Simulation summary

When Bi4In2S9 (bismuth indium sulfide) (P-3c1) is calculated with r2SCAN+rVV10, the shear modulus is 21 GPa and the Young's modulus is 57 GPa.
When Mg10Mn3O16 (magnesium manganese oxide) (Pmmm) is calculated with r2SCAN+U, the shear modulus is 101 GPa and the Young's modulus is 245 GPa.
We ran HSE06 on BaAlGeN3 (Cc) and found that its calculated least direct gap is 4.18 eV, its calculated band gap with spin-orbit coupling is 4.18 eV, its density is 5.68 g/cm³ and its energy above competing phases is 19 meV/atom.
We ran r2SCAN+rVV10 on MgZnO2 (magnesium zinc oxide) (Cmmm) and found that its electrons' distance to the next band at their edge is 4.06 eV, its holes' least distance to the next band, among the states near their edge is 0.00 eV, its hole mass in the lightest direction is 1.83 mₑ, its hole mass in the heaviest direction is 14.31 mₑ, its distance from the holes' edge to the other spin's is 0.00 eV and its holes' distance to the next band at their edge is 0.13 eV.
When La3GaN (lanthanum gallium nitride) (Imma) is calculated with r2SCAN, the shear modulus is 36 GPa and the Young's modulus is 92 GPa.
We ran r2SCAN+rVV10 on the (0001) facet of LiAlNb2Se4Cl3 (R3) and found that its surface energy is 0.07 J/m2.
We ran r2SCAN on Ni18Ge7Si2 (P-6m2) and found that its formation energy is -0.33 eV/atom.
We ran r2SCAN on Tl2Ti2O5 (C2/m) and found that its density is 6.65 g/cm³, its energy above competing phases is 38 meV/atom and its cohesive energy is 5.54 eV/atom.
When Y4MgGeSi2 (I4/mcm) is calculated with r2SCAN, the volume is 23.3 Å³/atom.
We ran r2SCAN on Zr5Ir3C (zirconium iridium carbide) (P6_3/mcm) and found that its volume is 17.4 Å³/atom.
We ran r2SCAN+rVV10 on the (102) facet of SbAsS3 (Pnma) and found that its surface energy is 0.26 J/m2.
When ZrRh2Bi (I4/mmm) is calculated with PBEsol, the net magnetic moment is 0.00 μB/atom.
When the (001) facet of Rb3Mg2ZnAs3 (rubidium magnesium zinc arsenide) (Cmme) is calculated with r2SCAN+rVV10, the semilocal electron affinity is 0.11 eV and the semilocal ionisation energy is 1.58 eV.
When Sc2SbSe (Pbam) is calculated with r2SCAN, the shear modulus is 48 GPa and the Young's modulus is 120 GPa.
We ran r2SCAN on Ru4Al3 intermetallic (R-3) and found that its formation energy is -0.57 eV/atom.
We ran r2SCAN on a neutral In vacancy in ThPtIn (P-62m) and found that its change of the net moment by a vacancy is 0.00 μB.
We ran r2SCAN+rVV10 on Cs4KBiTaO3 (Cmc21) and found that its mean surface energy of the equilibrium shape is 0.22 J/m², its share of the equilibrium shape on its main form of face is 40 %, its flatness of the equilibrium shape is 1.03, its elongation of the equilibrium shape is 1.46 and its formation energy of a 5 nm particle is -1.530 eV per atom.
We ran r2SCAN on YZnWO5 (Pbam) and found that its shear modulus is 49 GPa and its Young's modulus is 132 GPa.
We ran r2SCAN on RbV3O8 (P21/m) and found that its shear modulus is 17 GPa and its Young's modulus is 43 GPa.
When K3NaZn12O14 (potassium sodium zinc oxide) (Pm) is calculated with r2SCAN+rVV10, the formation energy is -1.58 eV/atom.
We ran PBEsol on the (11-23) surface of Co2Ga2GeSb (R3m) (no spin) and found that its surface energy is 1.02 J/m2.
When the (011) facet of ScTiCo2Si2 (scandium titanium cobalt silicide) (Pmn2_1) is calculated with r2SCAN (remark: on the Sc2Si side of (011), next to Co, Sc and Si), the energy of N2's fragments side by side in r2SCAN is -1.07 eV.
When TaSbO4F2 (C2) is calculated with r2SCAN, the net magnetic moment is 0.00 μB/atom.
When AcTiO3 (Pm-3m) is calculated with r2SCAN (remark: the magnetic order is undecided), the net magnetic moment is 0.00 μB/atom.
We ran HSE06 on Ca2Si (Fm-3m) and found that its calculated least direct gap is 1.06 eV. In experiments on Ca2Si (Pnma), the band gap is 0.9 eV (298 K, from conductivity slope or optical absorption edge, not stated which).
We ran r2SCAN+U on Ni16Si7PoO32 (P-43m) and found that its bulk modulus is 210 GPa.
We ran r2SCAN on NiPt2B (nickel platinum boride) (Pnma) and found that its volume is 12.2 Å³/atom.
We ran DD-r2SCANH with spin-orbit coupling on Li6MgCd3Sb2O12 (P2) and found that its calculated band gap is 4.77 eV.
When Sc4Co7Ge6 (scandium cobalt germanide) (Im-3m) is calculated with r2SCAN, the net magnetic moment is 0.00 μB/atom.
When LaSc8Ge2S8 (P2/m) is calculated with a learned potential, on a structure that the potential relaxed and DFT didn't, the volume by a learned potential, on a structure that it relaxed and DFT didn't is 20.21 Å³ per atom, the formation energy by a learned potential, on a structure that it relaxed and DFT didn't is -1.895 eV per atom and the energy above rivals by a learned potential, on a structure that it relaxed and DFT didn't is 36 meV per atom.
We ran r2SCAN+rVV10 on sodium silicide (C2/c) and found that its bulk modulus is 24 GPa. As measured, NaSi (C2/c) has a bulk modulus of 24 GPa (powder, Murnaghan equation of state).
When Hf2Sn intermetallic (Pnma) is calculated with r2SCAN, the net magnetic moment is 0.00 μB/atom.